DFT results

crystal, space group, case, experiment, method, remark, result
hexagonal MnFeP, P-62m, -, -, MACE-MPA-0 (machine-learned potential), doubtful: it relaxed to a cell whose proportions differ from the given one's by over 8%, ΔEf -0.6 eV atom⁻¹
platinum diselenide (PtSe2), -, "bismuth incorporated on the platinum sublattice (Bi_{Pt}) in a sheet, 25% Bi-doped", -, PBE, -, E_vac − EF 4.9 eV
2H-SiC, P63mc, "(10-10) surface, 5.4 Å film, hydrogen-capped", -, LDA, -, ionization potential (IP) 5.0 eV
SnSi2Ge3, "Imm2, no. 44", "neutral silicon-on-tin antisite defect (Si_{Sn}), supercell size: 30 atoms, reference: pure elements", -, SevenNet-l3i5 (machine-learned potential), -, ΔEf -0.1 eV
SnSiO4, "Cmmm, no. 65", "neutral tin monovacancy (V_{Sn}), supercell size: 24 atoms, reference: pure elements", -, SevenNet-l3i5 (machine-learned potential), -, ΔEf 8.2 eV
MgZnO2, "P3m1, no. 156", "manganese incorporated on the zinc sublattice (Mn_{Zn}) (site 3 of 3), 16.7% Mn-doped", -, PBE+U, -, total spin magnetic moment of the cell 4.996 μB; maximum spin magnetic moment on a single atom 4.552 μB
SrCaTiSnO6, "Pmmm, no. 47", -, -, rigid-ion Morse (force field), doubtful: the cell and its end members may not have kept one structure, mixing enthalpy with respect to P4/mmm Sr2TiSnO6 and P4/mmm Ca2TiSnO6 2.238 meV per atom
Al2GaN3, P3m1, "Cd substituting for Al (site 1 of 4), 1 in 16", "Al2GaN3 (alloy, P63mc): band gap 4.87 eV (film, optical transmittance and reflectance)", HSE06, -, calculated width of the largest electronic gap close to EF 2.963 eV; calculated highest occupied to lowest unoccupied eigenvalue gap 0.000 eV; total spin magnetic moment of the cell 1 μB; maximum spin magnetic moment on a single atom 0.246 μB
rock salt tin selenide (110) surface, -, slab thickness = 14.7 Å, -, PET-OMAD-S (machine-learned potential), -, surface energy per unit area 0.4 J m-2
RbO3Br, "R3m, no. 160", -, -, PBEsol, -, "relative permittivity εr (electronic contribution, averaged over directions) 2.961; directionally averaged long-wavelength refractive index 1.721; optical birefringence (extraordinary minus ordinary) -0.142"
hcp lead (0001) surface, -, slab thickness = 14.6 Å, Pb (Fm-3m): mean surface energy 0.56 J/m² (generally measured just below melting point), WC, -, surface energy per unit area 0.5 J m-2
AgCuS, Cmcm, "Cd substituting for Cu, 1 in 8", -, PET-OMat-S+D3(BJ) (machine-learned potential), doubtful: it relaxed to a cell whose proportions differ from the given one's by over 8%, substitutional energy 0.4 eV
thenardite (sodium sulfate), "Fddd, no. 70", "(001) surface, slab thickness = 12.5 Å", -, HSE06@PBE, -, calculated band gap 6.5 eV
FeB-type HfSi, Pnma, "(010) surface, 9.4 Å film", -, rev-vdW-DF2, doubtful, DOS near EF (about ±0.2 eV) 0.310 states/eV per atom
Ni2GeSi, Pmc21, "(010) surface, 11.2 Å film", -, PBE, doubtful: it includes the strain energy of another functional's geometry, surface energy per unit area 2.1 J m-2
sodium yttrium sulfide (NaYS2), "R-3m, no. 166", "(11-20) surface, slab thickness = 3.9 Å", -, SevenNet-l3i5 (machine-learned potential), -, surface energy per unit area 0.6 J m-2
VSn4S10, "C2/m, no. 12", "ultrathin sheet, 1 monolayer", -, LDA, doubtful: it includes the strain energy of another functional's geometry, ΔEf -0.5 eV atom⁻¹
Ge3Si7C2, "Cm, no. 8", -, -, PET-OMat-S (machine-learned potential), -, Debye temperature derived from elastic moduli 548.0 K
Pa4S7O, "P-43m, no. 215", -, -, PBEsol, -, DOS near EF (about ±0.4 eV) 1.752 states/eV per atom; near-EF spin polarization 47.21 %; highest phonon frequency at q = 0 for the cell used in the calculation 325.7 cm⁻¹; maximum spin magnetic moment on a single atom 0.693 μB
O'3-sodium nickel oxide (100) surface, -, slab thickness = 5.0 Å, -, PBEsol, -, average distance from each atom to its closest neighbor 1.926 angstrom; vertical distance between the film's topmost and bottommost nuclei 4.963 angstrom; smallest interatomic separation 1.813 angstrom
NbSSe, "P-3m1, no. 164", "ultrathin sheet, thickness of 2 layers", -, LDA, -, DOS near EF (about ±0.2 eV) 0.868 states/eV per atom
Co2Cu, P2/m, -, -, PBE, -, cell parameter a 4.403 angstrom; cell parameter along the b axis 2.492 angstrom; c 6.167 angstrom; mass per unit volume 8.907 g cm⁻³; average distance from each atom to its closest neighbor 2.478 angstrom; β (conventional cell) 91.56 deg
Zr2N2ClBr, "R3m, no. 160", "ultrathin sheet, 1 monolayer", -, r2SCAN, doubtful, E_vac − E_CBM 4.8 eV
B3N2P, R32, "Si substituting for N (site 2 of 2), 1 in 12", -, PBE+D3, doubtful, total spin magnetic moment of the cell 0.483 μB; maximum spin magnetic moment on a single atom 0.085 μB